## ordered Si2.5Ge0.5C (space group I-42m)
PBEsol results
density of states within about 0.4 eV of the Fermi energy: 0.176 states/eV per atom

## Li4AgCl5 (space group I4/mmm), Se at the Cl position (Se_Cl) (next to 1 Ag and 5 Li), doped with 20% selenium
PBE results
remark: doubtful
net spin magnetisation per cell: 0.045 μ_B
max. atomic spin moment ms: 0.024 μ_B

## PtPdSi2(010) surface (space group Pmc2_1), 12.0 Å slab
PET-OMat-S (machine-learned potential) results
surface energy per unit area: 1.76 J m-2

## ordered InAl0.5Ga0.5O3 (space group Cm)
MACE-MPA-0+D3(BJ) (machine-learned potential) results
formation energy: -2.21 eV per atom

## FeB-type TiSi (space group Pnma), (010) surface, 3.6 Å film
PBE results
remark: doubtful
work function: 4.29 eV

## SrTiGeO5 (space group P2_1/c), neutral vacant Sr site (Va_Sr), pure-element reservoirs, 32-atom supercell
MACE-MPA-0 (machine-learned potential) results
E_form: 8.90 eV

## 4H-ZnS(10-10) surface, 10.0 Å slab
PBE results
surface energy per unit area: 0.51 J m-2

## HfTiGe2Si2 (space group C2), (100) surface, 8.7 Å film
PBEsol results
work function: 4.14 eV

## Si3GeSn2(010) surface (space group Cm), H-terminated 4.1 Å slab
r2SCAN results
conduction band minimum below the vacuum level: 3.09 eV

## Li3As (space group P6/mmm), (11-20) surface, 6.8 Å film
PBE+D3(BJ) results
IP: 3.74 eV

## ordered SrHf0.5Zr0.25Ti0.25O3 (space group P4/m)
MACE-MPA-0 (machine-learned potential) results
largest normal-mode wavenumber at the simulation cell's Brillouin-zone center: 813.4 1/cm

## Sn2STe (space group Cm), (010) surface, 6.4 Å film
PBE results
IP: 4.24 eV

## rock-salt LiH(001) surface, 16.1 Å slab
rSCAN results
surface energy per unit area: 0.36 J m-2

## WMoS4 (space group P-6m2), Nb substituting for Mo, under +3% of biaxial strain in the (0001) plane, 1 in 4
rSCAN results
calculated HOMO-LUMO energy gap ΔEHL: 0.000 eV

## zinc-blende SiGe (space group F-43m), (110) surface, 5.9 Å film, hydrogen-capped
PW91 results
conduction band minimum below the vacuum level: 3.23 eV

## MgSiN2 (space group P3m1), S at the N position (S_N) (3-fold site), 1-in-18 replacement
PBEsol results
substitution energy: 2.04 eV

## LaCu2 (space group P6/mmm), Na at the La position (Na_La), 1-in-12 replacement
PBEsol results
density of states within about 0.4 eV of the Fermi energy: 0.630 states/eV per atom

## GeSi2(11-20) surface (space group P3m1), H-terminated 7.8 Å slab
PBEsol results
IP: 4.61 eV

## HfZrSe4 (space group P-3m1), neutral Se vacancy (next to 3 Hf), 24-atom cell
PBE+D3(BJ) results
mean radial shift ⟨Δr⟩ of the defect's first neighbours (negative if inward): 0.053 Å
maximum atomic displacement in the host lattice: 0.054 Å

## β-AlGaO3(100) surface, 17.7 Å slab
PBE results
calculated bandgap energy: 2.98 eV
experiment: AlGaO3 (alloy, R-3c): band gap = 6.45 eV (film, XPS energy-loss onset)

## MnP-type NiGe(010) surface, 6.9 Å slab
LDA results
work function: 4.90 eV

## ordered W0.5Mo0.5GeSi (space group Cm)
PET-OMat-S (machine-learned potential) results
formation energy: -0.18 eV per atom

## TiGeO4 (space group Pnc2)
PET-MAD-S 1.6 (machine-learned potential) results
V/N: 9.7 Å³ per atom

## rhombohedral Sb(0001) surface, 7.4 Å slab
LDA results
surface energy per unit area: 0.32 J m-2

## theta-Al2Cu(100) surface (space group I4/mcm), 12.0 Å slab
LDA results
density of states within about 0.2 eV of the Fermi energy: 0.378 states/eV per atom

## TiNb3C2N2 (space group P3m1)
r2SCAN results
density of states within about 0.4 eV of the Fermi energy: 0.473 states/eV per atom

## ordered PtGe0.5Si0.5(010) surface (space group Pmc2_1), 6.0 Å slab
PET-OMat-S (machine-learned potential) results
surface energy per unit area: 1.44 J m-2

## HfPt2S6 (space group P-31m), 2D slab, 2 layers thick
r2SCAN+D3(BJ) results
IP: 6.33 eV

## Hf2NbN3(10-10) surface (space group P-3m1), 11.0 Å slab
PBE results
work function: 4.13 eV

## TiAl(11-20) surface (space group P-6m2), 7.2 Å slab
MEAM (force field) results
surface energy per unit area: 1.77 J m-2

## In2O3(100) surface (space group C2/m), 19.3 Å slab
PBE0+D3(BJ) results
conduction band minimum below the vacuum level: 4.87 eV
experiment: In2O3 (Ia-3): electron affinity = 4.5 eV

## ordered Al0.5Ga0.5Cl3 (space group C2)
PBE+D3(BJ) results
mh* (harmonic average over directions): 1.714 m0
Voigt–Reuss–Hill shear modulus: 11.21 GPa
modulus of elasticity (Hill average): 28.45 GPa
largest normal-mode wavenumber at the simulation cell's Brillouin-zone center: 389.3 1/cm
enthalpy of mixing ΔH_mix from the C2/m end members AlCl3 and GaCl3: 1.099 meV/atom
polycrystalline Poisson's ratio ν (Hill average): 0.269